Simulation summary

- Ba2MnN3 (space group P-1): PBEsol calculated VBM–CBM gap 0.00 eV
- Mo₆Co₇ (space group No. 166), under 1.5 GPa pressure: N12 calculated VBM–CBM gap 0.00 eV
- Mo₃Te₄ (space group No. 148), biaxially strained by -1.6% in the (112̄0) plane: LDA calculated VBM–CBM gap 0.00 eV [lab value: unstrained Mo3Te4 (hR15, R-3): band gap 0 eV (a metal, no gap)]
- C₁₂H₃₆Br₂P₄Tc (space group No. 121), under 1 GPa pressure: PBEsol+DMFT (remark: doubtful: the differences between the cells may be largely numerical noise or rounding) calculated VBM–CBM gap 0.74 eV
- Hf₃Pt (space group No. 223): HSE06 calculated VBM–CBM gap 0.00 eV
- Hf₄ZrS₁₀ (space group No. 12), shear strain of +4.5% between the [010] and [001] directions: GLLB-SC calculated VBM–CBM gap 1.94 eV
- AgCuZn₄ (space group No. 12): HISS calculated VBM–CBM gap 0.00 eV
- VMoCu₁₄ (space group No. 44): PBEsol calculated VBM–CBM gap 0.00 eV
- Nb₃WCN₂ (space group No. 44): BEEF-vdW calculated VBM–CBM gap 0.00 eV
- C₄H₅N₃O₂ (space group No. 1), +2% [010] uniaxial strain, lateral dimensions fixed: SOGGA calculated VBM–CBM gap 2.38 eV
- K₂TeF₂Cl₄ (space group No. 139): DD-RSH-CAM calculated VBM–CBM gap 5.02 eV
- LiAlSe₂ (space group No. 39): DSH calculated VBM–CBM gap 3.28 eV [lab value: LiAlSe2 (Pna21): band gap 3.6 eV (powder, optical band gap)]
- As₂S₃ (space group No. 11), at the lattice parameters of Sb₂S₃: r²SCANh calculated VBM–CBM gap 0.97 eV [lab value: unstrained As2S3 (amorphous): optical gap 2.3 eV (absorption edge, glass)]
- Be₂Si₂P₃Bi (space group No. 5): sX-LDA calculated VBM–CBM gap 0.62 eV
- Y₃PdLi₂ (space group No. 123): PBEsol+DMFT calculated VBM–CBM gap 0.00 eV
- CsRbCu₂F₆ (space group No. 97): r²SCAN+SOC calculated VBM–CBM gap 0.00 eV
- ZnSnAs₂ (space group No. 40): PBEsol calculated VBM–CBM gap 0.00 eV [lab value: ZnSnAs2 (I-42d): band gap 0.59 eV (single crystal)]
- In₃SnBi (space group No. 11): r2SCAN calculated VBM–CBM gap 0.00 eV
- Cs₂Li₂RhO₄ (space group No. 71), biaxially strained by +2% in the (001) plane: HSE06 calculated VBM–CBM gap 1.84 eV
- Be₂Zn₂STe₃ (space group No. 25): B1WC calculated VBM–CBM gap 2.37 eV
- Li2MoO4 (space group Fd-3m): evGW0@r²SCAN calculated VBM–CBM gap 6.83 eV
- CaIrNi (space group No. 74): r²SCAN+rVV10 calculated VBM–CBM gap 0.00 eV
- LiYbCd (space group No. 187), -4.5% strain applied along the [112̄0] axis: rMS-RPBEl (remark: 4f levels left out) calculated VBM–CBM gap 0.00 eV
- PbCdSn₄Te₆ (space group No. 10), under 6 GPa pressure: PBEsol calculated VBM–CBM gap 0.00 eV